Computed values

Compound	Space group	Case	Method	Remark	Result	measured
ZnCN2	R-3m	-	HSE06	-	computed Eg 3.5 eV	ZnCN2 (I-42d): band gap = 4.32 eV (indirect gap)
Ga8TeSe5S2	P1, no. 1	Te_Ga^× (site 6 of 8), 32-atom cell, chemical potentials of the pure elements	PET-OMat-S+D3(BJ) (machine-learned potential)	-	formation energy 2.5 eV	-
In3Ga3P4As2	P1	Sn substituting for As (site 1 of 2), 1 in 6	PBEsol	-	computed energy gap between occupied and unoccupied states 0.000 eV	-
(001)-oriented Rb surface	I4/mmm, no. 139	5.3 Å thin film	HISS	doubtful	N(E) within ~0.2 eV of EF 1.194 states/eV per atom	-
PtSrAs	-	(11-20) surface slab, ~11 Å thick, indexed on the ordered crystal's axes	PBEsol	-	electron work function 3.8 eV	-
demicheleite-(Cl) (BiSCl)	Pnma	-	r2SCAN+D4	-	effective mass of electrons 0.64 m_e	-
(100)-oriented AgFeKF6 surface	C2, no. 5	5.9 Å thin film	r2SCAN	-	net magnetic moment μ 0.4 μ_B/atom	-
MgBaO2	P4/nmm, no. 129	-	HSE06	-	computed lowest direct band-gap energy E_dir 4.334 eV	-
TaCs2F2Br4	C2/m, no. 12	-	r2SCAN	-	closest atom–atom distance 1.911 Å	-
CsCl-type ZnRh	-	-	LDA (VWN)	-	N(E) within ~0.2 eV of EF 0.799 states/eV per atom; mean Fermi velocity ⟨vF⟩ 4.645 10⁵ m/s	-
(100)-oriented CuRu4Nb3 surface	I4/mmm, no. 139	8.8 Å thin film	r2SCAN+rVV10+SOC	doubtful: it includes the strain energy of another functional's geometry	surface energy 2.8 J m⁻²	-
wakefieldite (VYO4)	-	Pt_V, 16.7% Pt doping	PBEsol	-	total magnetic moment per cell 1.002 μB; max. atomic spin moment ms 0.434 μB	-
NiAgF2	R-3m	-	PBEsol	doubtful	N(E) within ~0.2 eV of EF 0.384 states/eV per atom; spin polarization P close to the Fermi level -81.34 %	-
Co4FeCr	P-1, no. 2	-	r2SCAN	doubtful	ΔEf 0.1 eV atom⁻¹	-
A15 AuTa3	Pm-3n, no. 223	-	r2SCAN	-	N(E) within ~0.4 eV of EF 1.079 states/eV per atom	-
(110)-oriented V2Ti2HfN5 surface	I4/mmm, no. 139	6.3 Å thin film	LDA	-	electron work function 3.3 eV	-